Relaxed structures from a DFT study of Mn on Cu's site in Cu2O (Pn-3m)

They can include metastable forms and reference structures, such as a clean host or a free molecule. Learned potentials proposed many of the starting structures, and made any amorphous part.

A periodic cell (Cu35MnO18, charge +4), relaxed in r2SCAN:
54
Lattice="0 -4.2466 -8.4931 -8.4931 0 4.2466 -4.2466 8.4931 0" pbc="T T T"
O -3.209 1.104 -7.487
Cu -4.244 2.241 -6.482
Cu -6.288 4.232 -6.47
Cu -4.234 -2.145 -6.418
Cu -2.155 0.031 -6.424
O -1.089 -1.048 -5.373
O -5.281 -1.07 -5.345
O -5.257 3.235 -5.319
O -9.524 3.252 -5.271
Cu -6.377 -2.138 -4.304
Cu -4.244 -0.004 -4.258
Cu -10.671 2.245 -4.251
Cu -6.319 2.161 -4.261
Cu -2.107 -2.065 -4.233
Cu -8.449 -0.011 -4.231
Cu -8.47 4.312 -4.195
Cu -4.183 4.273 -4.25
O -7.439 -3.206 -3.225
O -7.41 1.109 -3.214
O -3.185 1.062 -3.19
O -7.364 5.345 -3.147
Cu -8.502 -2.137 -2.161
Cu -6.384 -0.015 -2.187
Cu -4.244 -2.123 -2.123
Cu -2.101 0.018 -2.11
Cu -8.474 2.137 -2.121
Cu -4.259 2.111 -2.126
Cu -10.631 4.23 -2.136
Cu -6.351 4.259 -2.063
Cu -4.228 6.384 -2.088
O -5.37 -1.098 -1.101
O -9.55 3.183 -1.057
O -5.321 3.141 -1.034
O -5.291 7.454 -1.022
Cu -4.26 -0.063 -0.057
Cu -8.552 -0.026 0.001
Cu -2.055 2.001 0.001
Cu -10.615 2.123 -0.001
Cu -6.412 2.088 0.013
Cu -8.492 4.249 0.009
Cu -4.279 4.26 -0.019
Cu -10.627 6.314 -0.015
Cu -6.355 6.385 0.054
O -3.206 0.997 1.02
O -7.475 1.014 1.068
O -11.643 5.294 1.123
O -7.454 5.317 1.093
Cu -6.368 4.247 2.122
Cu -6.442 0.016 2.217
Cu -8.488 2.004 2.235
Cu -10.58 4.215 2.177
Cu -8.498 6.393 2.167
O -9.521 3.146 3.238
Mn -8.493 0.011 4.24

A periodic cell (Cu35MnO18, charge +4, atomic moments summing to 3.7 μB), relaxed in r2SCAN:
54
Lattice="0 -4.2466 -8.4931 -8.4931 0 4.2466 -4.2466 8.4931 0" pbc="T T T"
O -3.203 1.073 -7.467
Cu -4.223 -2.135 -6.402
Cu -2.148 0.014 -6.396
Cu -4.241 2.161 -6.412
Cu -6.338 4.243 -6.405
O -5.28 -1.064 -5.347
O -1.086 -1.046 -5.334
O -9.548 3.218 -5.284
O -5.278 3.211 -5.319
Cu -6.323 -2.109 -4.254
Cu -4.233 -0.006 -4.278
Cu -10.63 2.155 -4.252
Cu -6.35 2.152 -4.262
Cu -2.115 -2.11 -4.247
Cu -8.467 0.009 -4.233
Cu -8.478 4.273 -4.223
Cu -4.22 4.26 -4.239
O -7.378 -3.149 -3.154
O -7.41 1.095 -3.197
O -3.201 1.073 -3.21
O -7.4 5.321 -3.167
Cu -2.159 -0.007 -2.151
Cu -8.474 -2.1 -2.105
Cu -4.245 -2.123 -2.125
Cu -6.38 0.015 -2.13
Cu -8.459 2.138 -2.108
Cu -4.272 2.112 -2.139
Cu -6.355 4.231 -2.12
Cu -10.572 4.258 -2.097
Cu -4.258 6.349 -2.141
O -5.334 -1.072 -1.082
O -5.323 3.153 -1.052
O -5.356 7.398 -1.094
O -9.532 3.176 -1.039
Cu -8.512 -0.012 -0.009
Cu -4.252 -0.027 -0.029
Cu -10.613 2.124 -0.002
Cu -6.384 2.097 0.014
Cu -2.101 2.091 0
Cu -4.265 4.238 -0.015
Cu -8.499 4.253 0.027
Cu -10.619 6.358 -0.002
Cu -6.409 6.356 0.006
O -3.183 1.028 1.032
O -7.454 1.037 1.071
O -11.647 5.295 1.087
O -7.45 5.309 1.097
Cu -10.585 4.235 2.147
Cu -6.366 4.246 2.122
Cu -8.509 6.38 2.149
Cu -6.393 0.005 2.156
Cu -8.491 2.087 2.164
O -9.529 3.175 3.218
Mn -8.487 0.001 4.244

A periodic cell (Cu35MnO18, charge +2), relaxed in r2SCAN with forces of up to 0.23 eV/Å left:
54
Lattice="0 -4.2466 -8.4931 -8.4931 0 4.2466 -4.2466 8.4931 0" pbc="T T T"
O -3.21 1.097 -7.498
Cu -4.234 2.239 -6.478
Cu -6.254 4.244 -6.485
Cu -4.235 -2.143 -6.446
Cu -2.169 0.033 -6.418
O -5.32 -1.106 -5.379
O -1.091 -1.042 -5.381
O -5.248 3.242 -5.313
O -9.503 3.272 -5.236
Mn -8.439 -4.228 -4.253
Cu -6.417 -2.174 -4.335
Cu -4.276 -0.047 -4.288
Cu -2.14 2.097 -4.25
Cu -6.317 2.183 -4.254
Cu -2.08 -2.048 -4.206
Cu -8.406 0.007 -4.227
Cu -10.697 2.283 -4.237
Cu -4.193 4.268 -4.21
Cu -8.463 4.329 -4.143
O -7.418 -3.218 -3.18
O -3.223 1.027 -3.219
O -7.39 1.131 -3.191
O -7.343 5.373 -3.117
Cu -8.507 -2.144 -2.156
Cu -6.387 0.008 -2.137
Cu -2.124 0.02 -2.123
Cu -8.465 2.14 -2.094
Cu -4.272 2.093 -2.146
Cu -10.605 4.205 -2.115
Cu -6.313 4.277 -2.062
Cu -8.472 6.388 -2.083
Cu -4.204 6.418 -2.053
O -5.368 -1.088 -1.067
O -5.315 3.126 -1.037
O -9.537 3.173 -1.014
O -5.276 7.514 -1.022
Cu -4.229 -0.051 -0.053
Cu -8.537 -0.011 -0.025
Cu -1.995 2.011 -0.004
Cu -6.391 2.071 0.023
Cu -8.499 4.283 0.033
Cu -4.288 4.261 -0.023
Cu -10.641 6.322 0.004
Cu -6.337 6.44 0.053
O -3.169 1.019 1.01
O -7.463 1.002 1.071
O -7.442 5.368 1.089
O -11.649 5.303 1.151
Cu -6.386 4.25 2.101
Cu -8.463 2.021 2.237
Cu -10.553 4.234 2.173
Cu -8.475 6.425 2.191
Cu -6.452 0.019 2.263
O -9.487 3.182 3.237

A periodic cell (Cu35MnO18, charge +2, atomic moments summing to 3.7 μB), relaxed in r2SCAN with forces of up to 0.20 eV/Å left:
54
Lattice="0 -4.2466 -8.4931 -8.4931 0 4.2466 -4.2466 8.4931 0" pbc="T T T"
O -3.199 1.079 -7.463
Cu -4.229 -2.132 -6.402
Cu -2.146 0.018 -6.392
Cu -4.243 2.148 -6.397
Cu -6.344 4.237 -6.401
O -5.292 -1.074 -5.343
O -1.088 -1.05 -5.337
O -9.546 3.219 -5.287
O -5.28 3.209 -5.316
Cu -6.339 -2.117 -4.251
Cu -4.246 -0.007 -4.271
Cu -6.348 2.147 -4.259
Mn -8.488 -4.245 -4.247
Cu -2.121 -2.109 -4.25
Cu -8.479 0.011 -4.237
Cu -10.63 2.165 -4.245
Cu -8.474 4.271 -4.223
Cu -4.215 4.251 -4.233
O -7.393 -3.164 -3.158
O -7.418 1.093 -3.199
O -3.202 1.069 -3.206
O -7.397 5.319 -3.166
Cu -2.151 -0.011 -2.154
Cu -8.486 -2.104 -2.121
Cu -4.243 -2.122 -2.126
Cu -6.38 0.011 -2.139
Cu -8.469 2.132 -2.111
Cu -4.265 2.116 -2.138
Cu -6.354 4.237 -2.11
Cu -10.581 4.26 -2.094
Cu -4.246 6.353 -2.129
O -5.336 -1.072 -1.085
O -5.337 7.414 -1.091
O -9.531 3.179 -1.041
O -5.315 3.156 -1.05
Cu -8.517 -0.004 -0.015
Cu -4.259 -0.024 -0.027
Cu -10.613 2.124 0
Cu -6.385 2.102 0.01
Cu -2.103 2.081 -0.004
Cu -4.255 4.237 -0.011
Cu -8.486 4.256 0.021
Cu -10.612 6.356 0
Cu -6.391 6.366 0
O -3.187 1.027 1.038
O -7.452 1.038 1.068
O -11.644 5.298 1.088
O -7.439 5.323 1.091
Cu -8.49 2.099 2.148
Cu -10.587 4.229 2.144
Cu -6.365 4.248 2.121
Cu -6.388 0.009 2.152
Cu -8.503 6.379 2.151
O -9.534 3.168 3.215

A periodic cell (Cu35MnO18, atomic moments summing to 3.9 μB), relaxed in r2SCAN with forces of up to 0.19 eV/Å left:
54
Lattice="0 -4.2466 -8.4931 -8.4931 0 4.2466 -4.2466 8.4931 0" pbc="T T T"
O -3.176 1.076 -7.427
Cu -4.259 -2.127 -6.384
Cu -2.139 -0.009 -6.376
Cu -6.367 4.238 -6.352
Cu -4.246 2.125 -6.347
O -5.313 -1.058 -5.327
O -1.091 -1.076 -5.313
O -9.539 3.2 -5.315
O -5.301 3.188 -5.266
Cu -6.397 -2.151 -4.321
Cu -8.51 0.001 -4.262
Cu -4.257 -0.001 -4.254
Mn -8.485 -4.239 -4.243
Cu -2.137 -2.129 -4.237
Cu -10.591 2.126 -4.247
Cu -6.366 2.128 -4.217
Cu -2.122 2.117 -4.244
Cu -8.472 4.245 -4.244
Cu -4.225 4.243 -4.217
O -7.395 -3.165 -3.151
O -7.445 1.05 -3.194
O -3.199 1.065 -3.191
O -7.421 5.3 -3.162
Cu -8.541 -2.149 -2.131
Cu -4.237 -2.121 -2.124
Cu -6.373 0.007 -2.136
Cu -2.115 0.039 -2.119
Cu -8.489 2.105 -2.114
Cu -4.247 2.133 -2.129
Cu -10.611 4.203 -2.125
Cu -6.356 4.238 -2.113
Cu -4.192 6.397 -2.124
O -5.304 -1.052 -1.087
O -5.29 3.192 -1.052
O -5.318 7.42 -1.092
O -9.539 3.169 -1.049
Cu -8.51 0.001 -0.033
Cu -4.257 0.005 -0.002
Cu -6.37 2.116 -0.028
Cu -2.138 2.122 0.002
Cu -8.484 4.249 0.002
Cu -4.227 4.247 0.011
Cu -10.588 6.374 -0.015
Cu -6.333 6.406 0.064
O -7.435 1.055 1.02
O -3.192 1.05 1.071
O -11.643 5.325 1.057
O -7.429 5.318 1.063
Cu -6.36 0.014 2.106
Cu -8.489 2.123 2.098
Cu -10.599 4.257 2.123
Cu -6.37 4.253 2.113
Cu -8.479 6.38 2.131
O -9.561 3.174 3.175

A periodic cell (Cu35MnO18, charge +1, atomic moments summing to 4.8 μB), relaxed in r2SCAN with forces of up to 0.16 eV/Å left:
54
Lattice="0 -4.2466 -8.4931 -8.4931 0 4.2466 -4.2466 8.4931 0" pbc="T T T"
O -3.194 1.096 -7.461
Cu -4.229 -2.125 -6.39
Cu -6.359 0.012 -6.365
Cu -2.145 0.033 -6.39
Cu -4.236 2.165 -6.391
Cu -6.336 4.254 -6.386
O -5.289 -1.06 -5.332
O -1.092 -1.045 -5.34
O -9.532 3.233 -5.28
O -5.268 3.225 -5.305
Cu -4.242 0.009 -4.263
Cu -6.344 2.164 -4.253
Mn -8.479 -4.237 -4.24
Cu -6.334 -2.103 -4.238
Cu -2.114 -2.101 -4.24
Cu -8.47 0.014 -4.237
Cu -10.624 2.18 -4.245
Cu -8.459 4.281 -4.211
Cu -4.204 4.262 -4.217
O -7.413 1.101 -3.202
O -3.193 1.079 -3.198
O -7.381 -3.157 -3.148
O -7.382 5.327 -3.149
Cu -8.484 -2.102 -2.116
Cu -4.231 -2.113 -2.114
Cu -6.376 0.019 -2.139
Cu -2.144 -0.006 -2.149
Cu -8.465 2.134 -2.11
Cu -4.254 2.125 -2.125
Cu -6.341 4.24 -2.096
Cu -10.568 4.268 -2.085
Cu -4.232 6.365 -2.121
O -5.332 -1.061 -1.082
O -5.329 7.423 -1.086
O -9.521 3.183 -1.035
O -5.308 3.155 -1.033
Cu -8.517 -0.003 -0.017
Cu -4.255 -0.016 -0.02
Cu -10.603 2.132 0.008
Cu -6.377 2.094 0.02
Cu -2.097 2.083 0.011
Cu -4.252 4.246 0
Cu -8.473 4.259 0.026
Cu -10.603 6.363 0.003
Cu -6.382 6.373 0.003
O -7.452 1.033 1.072
O -3.186 1.033 1.051
O -11.627 5.307 1.101
O -7.431 5.332 1.096
Cu -6.383 0.007 2.154
Cu -8.482 2.096 2.157
Cu -10.577 4.229 2.153
Cu -8.489 6.392 2.16
O -9.527 3.165 3.223

A periodic cell (Cu79MnO40, atomic moments summing to 3.9 μB), relaxed in r2SCAN:
120
Lattice="4.2466 8.4931 8.4931 8.4931 -4.2466 8.4931 4.2466 8.4931 -8.4931" pbc="T T T"
Cu 6.374 6.362 -4.236
Cu 4.252 8.495 -4.223
Cu 6.374 10.621 -4.242
O 5.308 5.307 -3.176
O 5.317 9.566 -3.176
Cu 6.374 4.242 -2.124
Cu 4.246 6.366 -2.114
Cu 8.486 6.375 -2.123
Cu 6.374 8.499 -2.115
Cu 8.494 10.625 -2.119
Cu 6.376 12.745 -2.118
O 3.192 3.187 -1.086
O 7.428 7.43 -1.055
O 7.438 11.688 -1.056
Cu 2.111 2.113 -0.057
Mn 0.006 0.006 0.001
Cu 6.372 2.124 0
Cu 4.242 4.241 -0.008
Cu 8.485 4.245 0.006
Cu 6.365 6.367 0.001
Cu 10.606 6.368 0.004
Cu 4.247 8.492 -0.001
Cu 8.492 8.492 0.001
Cu 6.373 10.623 -0.001
Cu 8.503 12.739 0.007
O 1.101 1.095 1.102
O 5.308 1.067 1.063
O 5.304 5.299 1.054
O 9.543 5.301 1.073
O 5.31 9.557 1.052
O 9.555 9.552 1.057
O 9.562 13.802 1.067
Cu 2.133 -0.034 2.13
Cu 4.245 2.125 2.122
Cu 8.489 2.123 2.138
Cu 6.365 4.243 2.121
Cu 10.621 4.241 2.138
Cu 4.241 6.359 2.113
Cu 8.482 6.364 2.127
Cu 12.701 6.364 2.128
Cu 6.37 8.495 2.114
Cu 10.608 8.494 2.126
Cu 8.499 10.617 2.119
Cu 6.373 12.743 2.133
Cu 10.62 12.736 2.121
Cu 8.493 14.861 2.141
O 3.2 -1.081 3.198
O 3.178 3.183 3.177
O 7.426 3.189 3.19
O 11.681 3.182 3.221
O 7.429 7.44 3.182
O 11.665 7.441 3.197
O 7.445 11.683 3.182
O 11.684 11.674 3.18
Cu 8.485 -0.006 4.244
Cu 6.367 2.124 4.25
Cu 4.244 4.242 4.239
Cu 8.494 4.244 4.249
Cu 6.376 6.367 4.237
Cu 8.494 8.495 4.245
Cu 6.373 10.616 4.226
Cu 10.621 10.615 4.241
Cu 8.499 12.743 4.248
Cu 12.739 12.738 4.242
Cu 4.249 -0.001 4.251
Cu 10.611 2.121 4.268
Cu 10.611 6.372 4.255
Cu 12.741 8.495 4.251
O 5.302 1.067 5.31
O 9.537 1.056 5.31
O 5.32 5.297 5.293
O 9.557 5.3 5.311
O 9.564 9.55 5.301
O 5.306 9.554 5.274
O 13.807 9.555 5.313
O 13.789 13.815 5.298
Cu 8.494 -2.122 6.352
Cu 6.364 0.003 6.369
Cu 10.613 -0.002 6.356
Cu 8.484 2.122 6.374
Cu 6.377 4.245 6.365
Cu 10.617 4.243 6.379
Cu 4.283 6.375 6.361
Cu 8.506 6.376 6.368
Cu 12.747 6.379 6.378
Cu 6.372 8.503 6.357
Cu 10.625 8.496 6.371
Cu 8.502 10.617 6.352
Cu 12.745 10.616 6.37
Cu 14.859 12.772 6.366
O 7.423 -1.063 7.423
O 7.429 3.187 7.436
O 11.676 3.18 7.439
O 7.446 7.439 7.423
O 11.685 7.44 7.438
O 11.683 11.674 7.43
O 15.899 11.651 7.395
Cu 8.482 0 8.483
Cu 6.369 2.123 8.493
Cu 10.612 2.115 8.493
Cu 8.494 4.247 8.492
Cu 6.384 6.372 8.492
Cu 10.623 6.372 8.491
Cu 8.506 8.495 8.489
Cu 12.747 8.499 8.5
Cu 14.878 10.633 8.544
O 9.547 1.05 9.547
O 9.56 5.307 9.546
O 13.8 9.557 9.573
Cu 10.61 -0.005 10.609
Cu 8.491 2.114 10.61
Cu 10.613 4.238 10.606
Cu 8.504 6.361 10.617
Cu 12.741 6.371 10.606
Cu 10.615 8.496 10.616
O 11.671 3.172 11.668
O 11.678 7.428 11.669
Cu 10.613 2.118 12.734
Cu 12.735 4.241 12.716
Cu 10.613 6.373 12.731

A periodic cell (Cu79MnO40, charge +1, atomic moments summing to 4.8 μB), relaxed in r2SCAN:
120
Lattice="4.2466 8.4931 8.4931 8.4931 -4.2466 8.4931 4.2466 8.4931 -8.4931" pbc="T T T"
Cu 6.371 6.37 -4.243
Cu 4.261 8.507 -4.233
Cu 6.378 10.621 -4.237
O 5.293 5.313 -3.201
O 5.319 9.565 -3.171
Cu 6.354 4.246 -2.144
Cu 2.128 4.258 -2.136
Cu 4.243 6.377 -2.131
Cu 8.484 6.366 -2.13
Cu 6.378 8.495 -2.114
Cu 8.504 10.607 -2.118
Cu 6.363 12.726 -2.13
O 3.192 3.196 -1.078
O 7.438 7.426 -1.057
O 7.425 11.666 -1.069
Cu 2.153 2.145 0.008
Cu 6.37 2.124 -0.001
Cu 8.476 4.228 -0.019
Cu 4.252 4.25 -0.006
Cu 10.629 6.336 0.006
Cu 6.371 6.365 -0.001
Cu 8.491 8.492 0.002
Cu 6.365 10.611 0.001
Cu 10.615 10.615 0
Cu 8.479 12.735 -0.014
O 9.548 5.28 1.047
O 9.534 13.822 1.032
O 1.102 1.091 1.096
O 5.326 1.07 1.085
O 5.317 5.301 1.062
O 5.307 9.548 1.065
O 9.547 9.559 1.059
Cu 4.261 2.133 2.139
Cu 8.491 2.118 2.134
Cu 6.376 4.242 2.126
Cu 10.636 4.244 2.102
Cu 4.246 6.362 2.114
Cu 8.496 6.355 2.115
Cu 12.744 6.394 2.138
Cu 6.368 8.484 2.121
Cu 10.602 8.498 2.123
Cu 8.479 10.612 2.124
Cu 10.596 12.759 2.102
Cu 8.49 14.887 2.102
Cu 2.16 0.018 2.158
O 3.205 -1.066 3.206
O 3.182 3.189 3.185
O 7.438 3.186 3.193
O 11.698 3.206 3.182
O 7.438 7.424 3.177
O 11.66 7.436 3.187
O 7.418 11.665 3.195
O 11.649 11.686 3.162
Cu 10.628 2.134 4.235
Cu 4.252 4.243 4.246
Cu 6.378 6.364 4.237
Cu 8.488 8.491 4.241
Cu 12.731 8.495 4.244
Cu 10.602 10.619 4.233
Cu 8.482 12.738 4.239
Cu 12.716 12.738 4.226
Cu 4.267 0 4.266
Cu 8.501 0 4.252
Cu 6.382 2.12 4.258
Cu 8.496 4.249 4.251
Cu 10.606 6.375 4.255
Cu 6.354 10.604 4.257
O 5.335 1.053 5.329
O 9.563 1.072 5.297
O 5.325 5.301 5.303
O 9.544 5.316 5.316
O 5.286 9.529 5.309
O 13.801 9.55 5.305
O 9.548 9.552 5.299
O 13.78 13.803 5.287
Cu 14.827 12.721 6.335
Cu 8.494 -2.15 6.389
Cu 6.387 -0.021 6.389
Cu 8.502 2.125 6.368
Cu 6.381 4.239 6.368
Cu 10.614 4.254 6.37
Cu 4.241 6.345 6.351
Cu 8.487 6.385 6.378
Cu 12.738 6.375 6.376
Cu 6.348 8.493 6.39
Cu 10.609 8.497 6.366
Cu 8.495 10.62 6.357
Cu 12.724 10.607 6.353
O 7.435 3.179 7.434
O 11.676 3.189 7.426
O 11.669 7.437 7.43
O 7.437 7.461 7.448
O 15.887 11.649 7.396
O 11.661 11.671 7.407
O 7.449 -1.085 7.457
Cu 8.503 0.002 8.504
Cu 10.618 2.126 8.489
Cu 8.492 4.246 8.489
Cu 12.738 4.246 8.492
Cu 6.355 6.403 8.487
Cu 10.614 6.374 8.492
Mn 4.249 8.493 8.492
Cu 8.511 8.512 8.512
Cu 12.733 8.489 8.497
Cu 14.834 10.595 8.483
O 9.547 5.313 9.546
O 9.556 1.072 9.559
O 13.794 9.544 9.568
Cu 10.619 0.012 10.619
Cu 8.478 2.131 10.608
Cu 10.604 4.242 10.603
Cu 8.501 6.371 10.621
Cu 12.74 6.36 10.621
Cu 10.631 8.493 10.636
Cu 14.854 8.479 10.626
O 11.664 3.172 11.66
O 11.691 7.424 11.692
Cu 10.605 2.117 12.727
Cu 12.721 4.23 12.724
Cu 10.612 6.367 12.735

A periodic cell (Cu35MnO18, charge +1, net moment 5 μB), relaxed in HSE06:
54
Lattice="0 -4.2466 -8.4931 -8.4931 0 4.2466 -4.2466 8.4931 0" pbc="T T T"
O -3.196 1.102 -7.463
Cu -4.224 -2.126 -6.391
Cu -6.36 0.011 -6.365
Cu -2.143 0.036 -6.39
Cu -4.236 2.158 -6.387
Cu -6.34 4.254 -6.383
O -5.282 -1.058 -5.336
O -1.092 -1.039 -5.333
O -9.541 3.232 -5.277
O -5.268 3.225 -5.317
Cu -4.241 0.011 -4.264
Cu -6.341 2.161 -4.256
Mn -8.48 -4.238 -4.24
Cu -6.321 -2.092 -4.232
Cu -2.116 -2.103 -4.242
Cu -8.468 0.014 -4.235
Cu -10.617 2.171 -4.244
Cu -8.46 4.279 -4.212
Cu -4.206 4.261 -4.224
O -7.41 1.099 -3.201
O -3.196 1.082 -3.199
O -7.387 5.327 -3.151
O -7.376 -3.148 -3.142
Cu -2.154 -0.008 -2.155
Cu -8.475 -2.087 -2.103
Cu -4.233 -2.114 -2.115
Cu -6.371 0.021 -2.136
Cu -8.463 2.133 -2.111
Cu -4.254 2.126 -2.123
Cu -6.346 4.239 -2.098
Cu -10.56 4.271 -2.079
Cu -4.24 6.35 -2.133
O -5.328 -1.062 -1.08
O -5.336 7.412 -1.092
O -9.519 3.18 -1.035
O -5.31 3.158 -1.033
Cu -8.514 -0.001 -0.01
Cu -4.256 -0.014 -0.019
Cu -10.604 2.131 0.006
Cu -6.379 2.097 0.023
Cu -2.101 2.092 0.011
Cu -4.252 4.246 -0.001
Cu -8.476 4.255 0.028
Cu -10.601 6.366 0.006
Cu -6.396 6.359 -0.003
O -3.176 1.033 1.048
O -7.451 1.034 1.084
O -11.627 5.301 1.095
O -7.437 5.327 1.1
Cu -6.377 0.008 2.151
Cu -8.483 2.103 2.152
Cu -10.577 4.226 2.153
Cu -8.493 6.393 2.159
O -9.524 3.16 3.226

A periodic cell (Cu35MnO18, net moment 4 μB), relaxed in HSE06:
54
Lattice="0 -4.2466 -8.4931 -8.4931 0 4.2466 -4.2466 8.4931 0" pbc="T T T"
O -3.175 1.068 -7.426
Cu -4.257 -2.126 -6.379
Cu -2.136 -0.01 -6.371
Cu -4.245 2.123 -6.35
Cu -6.37 4.238 -6.35
O -5.309 -1.054 -5.328
O -1.09 -1.072 -5.304
O -9.533 3.197 -5.317
O -5.304 3.182 -5.266
Cu -6.377 -2.133 -4.294
Cu -8.508 -0.001 -4.259
Cu -4.256 0.004 -4.256
Mn -8.484 -4.242 -4.244
Cu -2.137 -2.131 -4.237
Cu -10.59 2.123 -4.248
Cu -6.371 2.122 -4.221
Cu -2.122 2.118 -4.244
Cu -8.473 4.245 -4.244
Cu -4.229 4.245 -4.225
O -7.445 1.049 -3.19
O -3.2 1.069 -3.195
O -7.425 5.3 -3.164
O -7.392 -3.158 -3.144
Cu -8.525 -2.133 -2.116
Cu -4.239 -2.122 -2.124
Cu -6.372 0.005 -2.133
Cu -2.128 0.027 -2.131
Cu -8.49 2.106 -2.116
Cu -4.245 2.133 -2.129
Cu -10.599 4.216 -2.114
Cu -6.358 4.241 -2.116
Cu -4.205 6.382 -2.136
O -5.301 -1.051 -1.084
O -5.289 3.194 -1.057
O -5.325 7.412 -1.1
O -9.537 3.167 -1.047
Cu -8.506 0.001 -0.024
Cu -4.255 0.005 -0.002
Cu -6.364 2.122 -0.025
Cu -2.14 2.126 0.002
Cu -8.483 4.243 0.005
Cu -4.228 4.248 0.009
Cu -10.591 6.378 -0.015
Cu -6.353 6.387 0.039
O -7.431 1.062 1.02
O -11.644 5.321 1.049
O -3.197 1.053 1.073
O -7.431 5.312 1.066
Cu -6.358 0.013 2.104
Cu -8.489 2.124 2.101
Cu -10.6 4.258 2.118
Cu -6.37 4.252 2.115
Cu -8.479 6.378 2.126
O -9.561 3.182 3.173

A periodic cell (Cu35MnO18, charge +2), relaxed in HSE06:
54
Lattice="0 -4.2466 -8.4931 -8.4931 0 4.2466 -4.2466 8.4931 0" pbc="T T T"
O -3.215 1.111 -7.499
Cu -4.234 2.22 -6.457
Cu -6.274 4.25 -6.463
Cu -4.228 -2.144 -6.442
Cu -2.165 0.04 -6.418
O -5.311 -1.099 -5.378
O -1.093 -1.041 -5.376
O -5.246 3.248 -5.329
O -9.523 3.271 -5.236
Cu -6.385 -2.154 -4.311
Cu -4.268 -0.034 -4.29
Cu -6.319 2.182 -4.262
Cu -2.092 -2.064 -4.224
Cu -8.422 0.02 -4.227
Cu -2.132 2.106 -4.243
Cu -10.675 2.257 -4.237
Mn -12.698 4.257 -4.243
Cu -8.451 4.321 -4.157
Cu -4.197 4.271 -4.208
O -7.428 -3.223 -3.198
O -3.218 1.038 -3.216
O -7.392 1.128 -3.195
O -7.352 5.37 -3.118
Cu -8.508 -2.135 -2.148
Cu -6.386 0.012 -2.139
Cu -2.129 0.021 -2.131
Cu -8.461 2.14 -2.092
Cu -4.269 2.099 -2.142
Cu -10.599 4.218 -2.103
Cu -6.324 4.263 -2.07
Cu -8.479 6.385 -2.091
Cu -4.208 6.403 -2.068
O -5.366 -1.088 -1.074
O -5.315 3.13 -1.034
O -9.535 3.176 -1.017
O -5.271 7.509 -1.019
Cu -8.531 -0.015 -0.022
Cu -4.245 -0.046 -0.049
Cu -2.022 2.034 -0.003
Cu -6.391 2.069 0.026
Cu -8.491 4.275 0.037
Cu -4.278 4.251 -0.022
Cu -10.631 6.333 0.014
Cu -6.351 6.423 0.045
O -3.161 1.014 1.007
O -7.465 1 1.091
O -11.643 5.302 1.146
O -7.442 5.365 1.095
Cu -6.377 4.255 2.105
Cu -6.43 0.018 2.237
Cu -8.466 2.034 2.221
Cu -10.555 4.224 2.174
Cu -8.482 6.423 2.189
O -9.483 3.164 3.24

A periodic cell (Cu35MnO18, charge +2, net moment 4 μB), relaxed in HSE06:
54
Lattice="0 -4.2466 -8.4931 -8.4931 0 4.2466 -4.2466 8.4931 0" pbc="T T T"
O -3.201 1.085 -7.463
Cu -4.223 -2.131 -6.401
Cu -2.143 0.02 -6.392
Cu -4.241 2.146 -6.394
Cu -6.348 4.24 -6.395
O -5.285 -1.07 -5.343
O -1.089 -1.045 -5.323
O -9.555 3.217 -5.286
O -5.281 3.207 -5.322
Cu -2.127 -2.113 -4.257
Cu -4.244 -0.001 -4.275
Cu -6.35 2.14 -4.266
Mn -8.489 -4.246 -4.248
Cu -6.327 -2.105 -4.244
Cu -8.476 0.008 -4.236
Cu -10.624 2.154 -4.247
Cu -8.473 4.267 -4.227
Cu -4.22 4.251 -4.24
O -7.415 1.091 -3.198
O -3.205 1.074 -3.212
O -7.4 5.322 -3.17
O -7.384 -3.152 -3.147
Cu -2.162 -0.012 -2.161
Cu -8.474 -2.086 -2.105
Cu -4.243 -2.123 -2.125
Cu -6.374 0.011 -2.138
Cu -8.465 2.132 -2.112
Cu -4.268 2.116 -2.136
Cu -6.359 4.237 -2.112
Cu -10.57 4.261 -2.088
Cu -4.257 6.335 -2.144
O -5.333 -1.074 -1.08
O -5.318 3.157 -1.051
O -5.346 7.402 -1.102
O -9.528 3.174 -1.036
Cu -8.512 -0.004 -0.008
Cu -4.26 -0.021 -0.024
Cu -10.613 2.124 -0.001
Cu -6.383 2.108 0.017
Cu -2.108 2.092 -0.002
Cu -8.488 4.249 0.025
Cu -4.257 4.24 -0.012
Cu -10.606 6.361 0.007
Cu -6.404 6.354 -0.006
O -3.178 1.029 1.037
O -7.451 1.041 1.073
O -11.643 5.292 1.074
O -7.446 5.318 1.092
Cu -6.384 0.007 2.146
Cu -8.492 2.102 2.146
Cu -10.589 4.227 2.144
Cu -6.366 4.247 2.121
Cu -8.509 6.378 2.151
O -9.532 3.162 3.214

A periodic cell (Cu35MnO18, charge +1, net moment 5 μB), relaxed in DD-RSH-CAM:
54
Lattice="0 -4.2466 -8.4931 -8.4931 0 4.2466 -4.2466 8.4931 0" pbc="T T T"
O -3.192 1.103 -7.459
Cu -4.228 -2.126 -6.388
Cu -6.36 0.011 -6.365
Cu -2.144 0.038 -6.378
Cu -4.237 2.154 -6.384
Cu -6.34 4.251 -6.389
O -5.282 -1.057 -5.335
O -1.086 -1.042 -5.33
O -9.542 3.223 -5.284
O -5.275 3.22 -5.319
Cu -4.24 0.012 -4.263
Cu -6.338 2.148 -4.256
Mn -8.48 -4.238 -4.24
Cu -6.324 -2.095 -4.239
Cu -2.121 -2.092 -4.235
Cu -8.462 0.009 -4.239
Cu -10.62 2.176 -4.242
Cu -8.466 4.277 -4.213
Cu -4.202 4.255 -4.231
O -7.415 1.098 -3.194
O -3.195 1.084 -3.197
O -7.39 5.327 -3.151
O -7.377 -3.141 -3.135
Cu -2.149 -0.001 -2.151
Cu -8.482 -2.087 -2.102
Cu -4.234 -2.114 -2.116
Cu -6.363 0.014 -2.148
Cu -8.467 2.133 -2.114
Cu -4.25 2.127 -2.12
Cu -6.354 4.246 -2.086
Cu -10.565 4.263 -2.083
Cu -4.234 6.35 -2.134
O -5.325 -1.062 -1.081
O -5.336 7.404 -1.098
O -9.52 3.178 -1.038
O -5.304 3.159 -1.041
Cu -8.518 0.006 -0.004
Cu -4.249 -0.012 -0.018
Cu -10.604 2.131 0.006
Cu -6.381 2.111 0.023
Cu -2.098 2.087 0.008
Cu -8.477 4.254 0.027
Cu -4.258 4.251 0.004
Cu -10.595 6.355 -0.001
Cu -6.393 6.362 0.004
O -7.444 1.039 1.086
O -3.175 1.042 1.054
O -11.633 5.305 1.093
O -7.437 5.325 1.099
Cu -8.482 2.107 2.149
Cu -10.576 4.224 2.141
Cu -6.377 0.011 2.157
Cu -8.49 6.393 2.156
O -9.529 3.158 3.222
